Calculated properties

DFT (PBEsol) gives Y2Al3N5 (space group I4/mmm) (remark: without LO-TO splitting) a highest zone-center phonon of 854 cm-1.
PET-OMat-S (machine-learned potential) predicts that Se₆Sn₇Te (space group C2/m) (remark: without LO-TO splitting) has a highest zone-center phonon of 141 cm-1.
PET-OMat-S (machine-learned potential) predicts that hcp silver (under biaxial strain of +2.4% in the (10-10) plane, other dimensions fixed) (remark: without LO-TO splitting) has a highest zone-center phonon of 133 cm-1.
DFT (r2SCAN) gives tetragonal thallium indium ditelluride (space group I4/mcm) (remark: without LO-TO splitting) a highest zone-center phonon of 186 cm-1.
GFN1-xTB (tight binding) predicts that a 2D slab of PtS₂Se₂Zr (in-plane strain: +1.5%, biaxial) (remark: doubtful: this method may have relaxed the cell to another structure than the given one; without LO-TO splitting) has a highest zone-center phonon of 304 cm-1.
DFT (r2SCAN) predicts that CaO₆PbTi₂ (space group I-42m) (remark: without LO-TO splitting) has a highest zone-center phonon of 810 cm-1.
DFT (PBEsol) gives Ni₃Sb (space group P6₃/mmc) (remark: without LO-TO splitting) a highest zone-center phonon of 266 cm-1.
In experiments on Si0.5Ge0.5 (diamond-type random alloy, Fd-3m), the highest zone-centre phonon is 490 cm⁻¹ (film, 300 K, Raman scattering). GFN1-xTB (tight binding) predicts that zincblende GeSi (remark: without LO-TO splitting) has a highest zone-center phonon of 332 cm-1.
DFT (r2SCAN) predicts that CuAu-ordered AsGa₂Sb (remark: without LO-TO splitting) has a highest zone-center phonon of 245 cm-1.
DFT (PBEsol) gives GeSi₂Sn (space group P-4m2) (-0.5% isotropic strain within the (110) plane) (remark: without LO-TO splitting) a highest zone-center phonon of 379 cm-1.
DFT (PBEsol) predicts that rock-salt HfN (space group Fm-3m) (remark: without LO-TO splitting) has a highest zone-center phonon of 510 cm-1.
PBE+D3(BJ) gives S₃Sb₄Te₃ (space group C2/m) (remark: without LO-TO splitting) a highest zone-center phonon of 243 cm-1.
When unstrained Li2O (antifluorite, Fm-3m) is measured, the highest zone-centre phonon is 520 cm⁻¹ (powder, Raman spectroscopy). PET-MAD-S 1.6 (machine-learned potential) gives α-lithium oxide (under biaxial strain of +3.6% in the (110) plane, other dimensions fixed) (remark: without LO-TO splitting) a highest zone-center phonon of 536 cm-1.
In the lab, unstrained TiO2 (anatase, I41/amd) shows a highest zone-centre phonon of 639 cm⁻¹ (powder, Raman). DFT (PBE) gives anatase titanium dioxide (space group I4₁/amd) (uniaxial strain ∥ [001]: -2.25%, transverse dimensions constant) (remark: without LO-TO splitting) a highest zone-center phonon of 610 cm-1.
SevenNet-0 (machine-learned potential) predicts that Hf₂NbO₈Ti (space group P1) (remark: without LO-TO splitting) has a highest zone-center phonon of 645 cm-1.
SevenNet-0 (machine-learned potential) gives Mn₆N₂NaZn (space group P4/mmm) (remark: without LO-TO splitting) a highest zone-center phonon of 646 cm-1.
As measured, unstrained MgO (rocksalt, Fm-3m) has a highest zone-centre phonon of 401 cm⁻¹ (powder, IR absorption). MACE-MPA-0 (machine-learned potential) gives wurtzite magnesium oxide (-1.5% isotropic strain within the (11-20) plane) (remark: without LO-TO splitting) a highest zone-center phonon of 519 cm-1.
PET-OMAD-S+D3(BJ) (machine-learned potential) gives O₂PbSn (space group P4/nmm) (remark: without LO-TO splitting) a highest zone-center phonon of 496 cm-1.
Measurements on unstrained Li2S (Fm-3m) find a highest zone-centre phonon of 373 cm⁻¹ (powder, Raman spectroscopy). DFT (PBE) gives Li₂S (lithium sulfide) (space group Fm-3m) (constrained to the Li₂Se lattice) (remark: without LO-TO splitting) a highest zone-center phonon of 306 cm-1.
DFT (PBE) predicts that ScAlN2 (space group P4/mmm) (+2% biaxial strain in the (001) plane) (remark: without LO-TO splitting) has a highest zone-center phonon of 630 cm-1.
DFT (PBEsol) gives NbSb₂Ta (space group Imm2) (remark: without LO-TO splitting) a highest zone-center phonon of 238 cm-1.
DFT (PBE) predicts that Nb₂C (diniobium carbide) (space group P-3m1) (+0.8% isotropic strain within the (0001) plane) (remark: without LO-TO splitting) has a highest zone-center phonon of 595 cm-1.
WC gives Br₂ClCsPb (space group P4/mmm) (remark: without LO-TO splitting) a highest zone-center phonon of 155 cm-1.
PET-MAD-S 1.6 (machine-learned potential) predicts that C₅Nb₃Ta₂ (space group P-6m2) (remark: without LO-TO splitting) has a highest zone-center phonon of 581 cm-1.